Computed values

## tetragonal Hf4N3 (I4/mmm), -1% equibiaxial strain in (001)
GGA-PBEsol results
volume: 12.8 Å³ per atom

## tetragonal GdFe4Al8 (I4/mmm)
MACE-MPA-0 (machine-learned potential) results
volume: 14.7 Å³ per atom

## monoclinic W2Mo2S5Te3 (Cm), +1.5% equibiaxial strain in (010)
PBE+D3(BJ) results
volume: 21.4 Å³ per atom

## monoclinic ordered W0.25Mo0.75O3 (Pm), +2.4% uniaxial deformation along [100]
rev-vdW-DF2 results
volume: 12.9 Å³ per atom

## zinc-blende ZnS, +1% equibiaxial strain in (001)
CHGNet 0.3.0 (machine-learned potential) results
volume: 20.4 Å³ per atom
experiment: unstrained ZnS (F-43m): volume 20.51 Å³/atom (diffraction)

## CoPdPt2Ni4 (Pmmm)
EAM (force field) results
volume: 12.2 Å³ per atom

## trigonal V2Ag5O6 (P-31m)
PBE+U results
volume: 13.2 Å³ per atom

## TiNbCSi (R3m), at 6 GPa
PW91 results
volume: 13.3 Å³ per atom

## Pt2SeTe3 (Pm)
rev-vdW-DF2 results
volume: 24.7 Å³ per atom

## cubic BaTiO3 (Pm-3m), -1.5% equibiaxial strain in (001)
MACE-MPA-0 (machine-learned potential) results
volume: 12.9 Å³ per atom
experiment: unstrained BaTiO3 (Pm-3m): volume 13.14 Å³/atom (298 K, diffraction)

## tetragonal MgPb3O4 (I4mm), +2.25% equibiaxial strain in (001)
DFT-LDA results
volume: 18.1 Å³ per atom

## rhombohedral SnGe4S3Te2 (R3m), -4.5% uniaxial deformation along [1-100]
rev-vdW-DF2 results
volume: 23.9 Å³ per atom

## monoclinic Ge2BiSb3Te8 (Pm)
rev-vdW-DF2 results
volume: 31.6 Å³ per atom

## HfNbCN (P3m1)
PET-OMat-S (machine-learned potential) results
volume: 11.6 Å³ per atom

## rhombohedral CoNiGe4 (R-3m)
GGA-PBEsol results
volume: 14.8 Å³ per atom

## orthorhombic Sc4O4TeSe (Cmmm)
GGA-PBEsol results
volume: 15.2 Å³ per atom

## monoclinic ordered Hf0.25Ti0.75Si (Pm), -4.5% equibiaxial strain in (001)
GGA-PBE results
volume: 14.8 Å³ per atom

## orthorhombic InNbO4 (Cmc21)
GGA-PBE results
volume: 13.5 Å³ per atom
experiment: InNbO4 (P2/c): volume 11.96 Å³/atom (diffraction)

## rhombohedral LiFe6Ge3Si (R3m), -3.6% uniaxial deformation along [0001]
MACE-MPA-0 (machine-learned potential) results
volume: 12.4 Å³ per atom

## B2 CaCd (Pm-3m)
MACE-MPA-0 (machine-learned potential) results
volume: 28.6 Å³ per atom

## Fe6GaSn (P-6m2), spins alternating (0001) planes
GGA-PBEsol results
volume: 12.3 Å³ per atom

## Ca2RhVO6 (P4/mmm)
SevenNet-0 (machine-learned potential) results
volume: 11.8 Å³ per atom

## cubic LiAlCo4Se8 (F-43m)
r²SCAN results
volume: 18.7 Å³ per atom

## 1T-SnSe2, -2% equibiaxial strain in (0001)
PBE+D3(BJ) results
volume: 25.0 Å³ per atom
experiment: unstrained SnSe2 (P-3m1): volume 25.64 Å³/atom (diffraction)